formula & space group & case & functional & remark & result & experiment \\
\hline
Hf$_{2}$TiSnS$_{8}$ & - & 2D slab & HSE06 & - & EA 5.51 eV & - \\
tetragonal ordered Ga$_{0.8}$Al$_{0.2}$P$_{0.4}$As$_{0.6}$ & #119 & - & HSEsol & - & calculated direct band gap 2.009 eV & - \\
tetragonal ZrPbS & #129 & -1.5% biaxial strain parallel to (001) & r2SCAN+rVV10 & - & Fermi-level density of states 0.340 states/eV per atom & - \\
tetragonal H$_{2}$S & #102 & - & GLLB-SC & - & electron effective mass 0.84 mₑ & - \\
monoclinic Sc$_{2}$InN$_{3}$ & #12 & - & revPBE & doubtful: it includes the strain energy of another functional's geometry & formation energy per atom -1.20 eV/atom & - \\
SnPt$_{2}$Se$_{6}$ & - & 2D slab & PBEsol & - & EA 4.45 eV & - \\
K2AgInCl6 & Fm-3m, no. 225 & - & PBEsol & doubtful & average electronic part of the relative permittivity 3.782; directionally averaged long-wavelength refractive index 1.945 & - \\
ilmenite-type NaBiO$_{3}$ & - & - & LAK & doubtful: it includes the strain energy of another functional's geometry & formation energy per atom -1.32 eV/atom & - \\
epsilon-InSe & #187 & +3% biaxial strain parallel to (0001) & PET-OMAD-S+D3(BJ) (machine-learned potential) & without LO-TO splitting & highest phonon wavenumber at q = 0 (without LO–TO splitting) 216 cm^-1 & unstrained InSe (P-6m2): highest zone-centre phonon = 226 cm⁻¹ (Raman scattering) \\
tetragonal Re$_{2}$AgIn & #123 & - & PBE & - & D(E) averaged from about 0.2 eV below to about 0.2 eV above E$_{F}$ 1.127 states/eV per atom; mean Fermi velocity ⟨v$_{F}$⟩ 3.995 10⁵ m/s & - \\
monoclinic Ba$_{4}$FeNiO$_{8}$ & #7 & +2.25% biaxial strain parallel to (001) & r2SCAN+rVV10 & - & magnetization M 0.43 μB per atom & - \\
R8 Si & - & (0001) in-plane biaxial strain of +1%, no out-of-plane cell relaxation & PBEsol & without LO-TO splitting & highest phonon wavenumber at q = 0 (without LO–TO splitting) 469 cm^-1 & unstrained Si (diamond cubic, Fd-3m): highest zone-centre phonon = 520 cm⁻¹ (single crystal, micro-Raman) \\